Calculated properties

AlB2-type YB₂ [#191], at 3 GPa / DFT (PBEsol) / volume 11.6 Å³ per atom [expt.: YB2 (P6/mmm) at ambient pressure: volume = 11.98 Å³/atom (diffraction)]
lonsdaleite Si / SCAN / volume 20.1 Å³ per atom [expt.: Si (Fd-3m): volume = 20.02 Å³/atom (diffraction)]